| Compound | Space group | System | Method | Remark | Result | measured |
|---|---|---|---|---|---|---|
| YP0.25V0.75O4 | I41/amd | random alloy | HSE06 | - | calculated E_g^SOC 4.60 eV; calculated band-gap bowing 4.13 eV | - |
| GdLuO3 | Pnma | (001) surface, ending in 2 O over O, from the bulk band edges | HSE06 | - | CBM depth below vacuum 0.34 eV | - |
| ordered GaSb0.125As0.875 | F-43m | Sb on the Ga site (SbGa), site multiplicity 16, Wyckoff letter e, coordinates 0.62 0.62 0.62 | r2SCAN with HSE06 band edges | further charges may be stable | (2+/1+) CTL above the VBM 0.33 eV; (2+/1+) CTL below the CBM 0.58 eV; (1+/0) CTL above the VBM 0.75 eV; donor ionization energy (1+/0) 0.17 eV | - |
| MgCdO2 | R-3m | Li on Mg's site | DD-RSH-CAM | further charges may be stable | (1+/1-) CTL above the VBM 1.24 eV; (1+/1-) CTL below the CBM 2.79 eV | - |
| Bi2GeO5 | Cmc21 | - | r²SCAN | - | V/N 14.7 Å³ per atom | volume = 14.46 Å³/atom (diffraction) |
| Co(BF4)F | C2/c | (001) slab, top layer half a layer of Co, then F | r2SCAN+U | - | surface energy 0.42 J/m^2 | - |
| Ba3Sc2O5F2 | I4/mmm | (001) slab, top layer F, then Ba, from the bulk band edges | HSE06 | - | ionization potential (IP) 4.17 eV | - |
| YCuTeS | P21/c | interstitial H atom (H_i) | r2SCAN with HSE06 band edges | - | (1+/0) CTL above the VBM 0.47 eV; donor ionization energy (1+/0) 0.67 eV; acceptor ionization energy (0/1-) 0.60 eV; (0/1-) CTL below the CBM 0.53 eV | - |